{"compound": "β-Li3PO4", "space_group": "Pmn21", "system": "Sn substituting for P, 1 in 4", "method": "WC", "remark": "doubtful: it includes the strain energy of another functional's geometry", "energy of substitution [eV]": 7.09}
{"compound": "(100)-oriented Cd2 Hg1 S1 Se2 surface", "space_group": "Imm2, No. 44", "system": "4.3 Å film", "method": "HSE06@PBE", "ionisation energy [eV]": 6.17}
{"compound": "In2GaP2Sb", "space_group": "P3m1", "system": "(11-20) surface, 8.5 Å film", "method": "PBEsol", "remark": "doubtful: it includes the strain energy of another functional's geometry", "surface energy per unit area [J m-2]": 0.48}
{"compound": "2H-molybdenum ditelluride", "space_group": "P63/mmc, No. 194", "system": "two-dimensional structure, 3 layers", "method": "vdW-DF-cx", "electron affinity [eV]": 4.08, "expt.": "MoTe2 (P63/mmc): electron affinity 4.14 eV (film, 5.6 nm, UPS valence edge combined with the Tauc gap)"}
{"compound": "(100)-oriented anatase hafnium oxide surface", "system": "7.9 Å film", "method": "PBE", "electron affinity [eV]": 2.30, "expt.": "HfO2 (phase not stated): electron affinity 2.5 eV"}
{"compound": "Sn2SiGe", "space_group": "Imm2", "system": "(110) surface, 12.4 Å film, hydrogen-capped", "method": "PBE", "calculated direct gap E_g,dir [eV]": 0.587}
{"compound": "C1 N4 Nb5", "space_group": "I4/m, No. 87", "method": "SevenNet-0 (machine-learned potential)", "remark": "without LO-TO splitting", "top zone-centre optical mode [cm^-1]": 674}
{"compound": "beta-gallium selenide", "space_group": "P63/mmc, No. 194", "system": "Se-site Bi, 25% Bi", "method": "PBE+D3(BJ)", "cell length a [Å]": 3.761, "unit-cell edge length c [Å]": 16.69, "mean dopant-site bond length (CN = 3) [Å]": 2.812, "relative change in volume per atom [%]": 4.106}
{"compound": "C1 Mo1 S1 Ti1", "space_group": "P-6m2, No. 187", "system": "S-site P (next to 6 Mo), 25% P", "method": "r2SCAN", "electronic density of states near the Fermi level (within about 0.4 eV) [states/eV per atom]": 0.465}
{"compound": "Cs2 Hf1 S3", "space_group": "P21/m, No. 11", "method": "PBEsol", "arithmetic mean of the Voigt and Reuss shear moduli [GPa]": 19.90, "polycrystalline Young's modulus (Hill) [GPa]": 50.01}
{"compound": "palladium (Pd)", "method": "AM05", "remark": "doubtful: the average over energy may be far from the value at the Fermi level itself, and can even change the other way", "electronic density of states near the Fermi level (within about 0.4 eV) [states/eV per atom]": 1.616}
{"compound": "(100)-oriented MnP-type palladium monogermanide surface", "space_group": "Pnma, No. 62", "system": "8.8 Å film", "method": "PBE", "E_vac − E_F [eV]": 4.54}
{"compound": "tricobalt tetrasulfide (Co3S4)", "space_group": "I41/amd, No. 141", "system": "neutral S self-interstitial, 28-atom cell", "method": "PBEsol", "largest displacement of a host atom [Å]": 1.312}
{"compound": "O4 Ru1 W1", "space_group": "Cmmm, No. 65", "method": "PET-MAD-S 1.6 (machine-learned potential)", "bulk modulus [GPa]": 234}
{"compound": "Hg1 K1 Sb1", "space_group": "P63/mmc, No. 194", "method": "PBEsol", "remark": "doubtful", "unit-cell edge length c [Å]": 10.07, "expt.": "a = 4.78, c = 10.22 Å (powder diffraction)"}
{"compound": "(100)-oriented Cu1 Ta1 Zr1 surface", "space_group": "I4mm, No. 107", "system": "5.8 Å film", "method": "PBEsol", "surface energy per unit area [J m-2]": 2.28}
{"compound": "Ga3 La1 Pd1", "space_group": "I-4m2, No. 119", "system": "neutral vacancy on the La sublattice, 25-atom cell", "method": "LDA", "average outward movement of the atoms coordinating the defect site [Å]": -0.017, "largest displacement of a host atom [Å]": 0.123}
{"compound": "Mo1 O8 V2", "system": "vanadium-site Hf (site 2 of 2) in a sheet, 1 in 6", "method": "HSE06", "remark": "doubtful", "ionisation energy [eV]": 9.57}
{"compound": "Pt3Te2", "space_group": "I4/mmm", "system": "sheet, 2 layers", "method": "PBE+D3(BJ)", "cleavage energy E_cl [J m-2]": 0.78}
{"compound": "Al1 As3 Ga1 In1", "space_group": "Pm, No. 6", "method": "TPSS", "calculated width of the largest electronic gap close to E_F [eV]": 0.577, "calculated E_gap (HOMO-LUMO) [eV]": 0.577}
{"compound": "ordered Si0.125Ge0.875", "space_group": "R3m, No. 160", "system": "neutral vacancy on the Ge sublattice (site 2 of 3), under +1.6% of biaxial strain in the (111) plane, 32-atom cell, Si-rich", "method": "optB88-vdW", "remark": "doubtful: it includes the strain energy of another functional's geometry", "defect formation enthalpy ΔH_f [eV]": 2.44}
{"compound": "Zr2CS MAX phase", "space_group": "P63/mmc", "method": "LDA", "electronic density of states near the Fermi level (within about 0.4 eV) [states/eV per atom]": 0.216}
{"compound": "InGa2As3", "space_group": "Cm", "system": "Te substituting for As (next to 4 Ga), under +0.8% of biaxial strain in the (10-10) plane ({211} on the underlying cubic axes), 1 in 12", "method": "PBEsol+D3(BJ)", "remark": "doubtful: it includes the strain energy of another functional's geometry", "energy of substitution [eV]": 0.42}
{"compound": "TaNbRu6", "space_group": "P4/mmm", "system": "neutral Ru vacancy (next to 4 Nb and 8 Ru), 32-atom cell", "method": "LDA", "electronic density of states near the Fermi level (within about 0.4 eV) [states/eV per atom]": 1.072}